First-principles data

According to rVV10, C12H14Cl4N4O2Pt in P-1 (at 4.5 GPa) (remark: doubtful) has a hole effective mass (harmonic mean over directions) of 4.488 m0.
At the HISS level, Sr2AlNbO6 in Fm-3m, #225 (ε_biax = +1.5% in the (111) plane) (remark: doubtful: the result may have an error that comes from the set-up or the analysis) shows a hole effective mass (harmonic mean over directions) of 1.175 m0.
At the MS2 level, ScAg3As2O8 in C2/m, #12 (+2.4% biaxial strain in (100), no Poisson relaxation) (remark: doubtful) shows a hole effective mass (harmonic mean over directions) of 4.094 m0.
According to PBEsol, Ga6AlInAs7Sb in Cm, #8 (-0.5% axial strain in the [001] direction) (remark: doubtful: the gap is so narrow that the bands may be inverted) has a hole effective mass (harmonic mean over directions) of 0.071 m0.
According to vdW-DF2, BaSr2Mg3O6 in C2 (+3% shear strain between [100] and [010]) has a hole effective mass (harmonic mean over directions) of 2.872 m0.
According to MS2, InRhF6 in R-3, #148 has a hole effective mass (harmonic mean over directions) of 5.192 m0.
At the r²SCAN level, SrTiV2O8 in P-3m1, #164 (ε_biax = +2.4% in the (11-20) plane) (remark: doubtful) shows a hole effective mass (harmonic mean over directions) of 2.090 m0.
According to r²SCAN, Mg2SbPO6 in Cmcm, #63 has a hole effective mass (harmonic mean over directions) of 2.440 m0.
At the HISS level, Sr2Sc2O5 in P4/mmm, #123 (remark: doubtful) shows a hole effective mass (harmonic mean over directions) of 1.105 m0.
At the r²SCAN level, KAuS2 in Cmcm, #63 shows a hole effective mass (harmonic mean over directions) of 1.232 m0.
At the LDA level, C6H11NSe5 in P1, #1 (remark: doubtful) shows a hole effective mass (harmonic mean over directions) of 3.375 m0.
At the r2SCAN+D3(BJ) level, C6Cl6 in P2_1/c, #14 (remark: doubtful) shows a hole effective mass (harmonic mean over directions) of 1.871 m0.
At the rev-vdW-DF2 level, Pb2CaB6O12 in R-3, #148 (ε_biax = -2.25% in the (0001) plane) shows a hole effective mass (harmonic mean over directions) of 1.618 m0, a strain energy per atom of 7.739 meV/atom and an average in-plane stress (σxx + σyy)/2 (tensile > 0) of -4.532 GPa.
At the LDA level, Sr2OTe in P4/nmm shows a hole effective mass (harmonic mean over directions) of 0.579 m0 and a median of the optical transition energies of 5.294 eV.
According to OFR2, Bi2O2Se in I4/mmm, #139 (+0.75% axial strain in the [100] direction) has a hole effective mass (harmonic mean over directions) of 0.516 m0. When unstrained Bi2O2Se (I4/mmm) is measured, the hole mass is 0.3 m_e (single crystal, transverse, ARPES).
According to optB88-vdW, Cs2AgAuCl6 in I4/mmm, #139 has a hole effective mass (harmonic mean over directions) of 0.360 m0.
According to PBEsol, Pb2Ti4O9F2 in C2/m, #12 (ε_biax = -1% in the (010) plane) has a hole effective mass (harmonic mean over directions) of 1.794 m0, a strain energy per atom of 1.886 meV/atom and an average in-plane stress (σxx + σyy)/2 (tensile > 0) of -1.846 GPa.
At the mTASK level, pyrite-type PtN2 shows a hole effective mass (harmonic mean over directions) of 0.245 m0.
According to MGGAC, Rb2GeClBr5 in I4mm, #107 (+2.4% biaxial strain in (001), no Poisson relaxation) (remark: doubtful) has a hole effective mass (harmonic mean over directions) of 1.610 m0.
At the r²SCAN level, BaPb2Te3 in P-3m1, #164 (ε_biax = -1% in the (0001) plane) shows a hole effective mass (harmonic mean over directions) of 0.303 m0, a median of the optical transition energies of 3.220 eV, a strain energy per atom of 1.341 meV/atom and an average in-plane stress (σxx + σyy)/2 (tensile > 0) of -0.525 GPa.
According to r²SCAN, Si2C3 in C2/m, #12 (+1% axial strain in the [100] direction) has a hole effective mass (harmonic mean over directions) of 0.412 m0, a strain energy per atom of 1.135 meV/atom and a uniaxial stress (tension positive) of 3.700 GPa.
According to PBEsol, Rb2LaBiSe4 in P2/m, #10 (P = 1 GPa) has a hole effective mass (harmonic mean over directions) of 0.588 m0, a VRH shear modulus G of 20.59 GPa, a Young's modulus (Voigt–Reuss–Hill average) of 52.69 GPa, a polycrystalline Poisson's ratio ν (Hill average) of 0.279 and a longitudinal wave speed cL in a polycrystal of 3.489 km/s.
According to HLE16, Na3Cu3As2Se2S6 in P1, #1 (in the unit cell of Na3Cu3P2Se2S6) has a hole effective mass (harmonic mean over directions) of 1.149 m0.
According to PBEsol, BaSrBi4O12 in C2/m, #12 (ε_biax = +1.6% in the (001) plane) (remark: doubtful) has a hole effective mass (harmonic mean over directions) of 4.009 m0.
At the LDA level, PbHfS3 in R3c, #161 (-2.4% biaxial strain in (0001), no Poisson relaxation) shows a hole effective mass (harmonic mean over directions) of 0.551 m0.
According to HSE06+D3(BJ), C6H2B2Cl2O4 in P-1 (at 1 GPa) (remark: doubtful) has a hole effective mass (harmonic mean over directions) of 1.680 m0.
According to rVV10, C16H11BrO in P2_1/c, #14 (P = 1.5 GPa) has a hole effective mass (harmonic mean over directions) of 3.102 m0.
At the PBEsol level, CaB4O7 in Cmcm (+1.2% biaxial strain in the (001) plane) shows a hole effective mass (harmonic mean over directions) of 2.727 m0, a strain energy per atom of 2.844 meV/atom and an average in-plane stress (σxx + σyy)/2 (tensile > 0) of 4.953 GPa.
According to HSE06, CsCdInCl6 in P312 (remark: doubtful) has a hole effective mass (harmonic mean over directions) of 8.258 m0.
According to r²SCAN, YGaN2 in C2/m, #12 has a hole effective mass (harmonic mean over directions) of 0.589 m0.
According to r²SCAN, PbZn7O8 in P3m1, #156 (ε_biax = +1.5% in the (0001) plane) has a hole effective mass (harmonic mean over directions) of 2.227 m0, a strain energy per atom of 3.373 meV/atom and an average in-plane stress (σxx + σyy)/2 (tensile > 0) of 2.895 GPa.
According to LAK, Sr3AsClBr2 in P4/mmm (-0.5% biaxial strain in the (001) plane) has a hole effective mass (harmonic mean over directions) of 0.450 m0, a strain energy per atom of 0.672 meV/atom and an average in-plane stress (σxx + σyy)/2 (tensile > 0) of -0.484 GPa.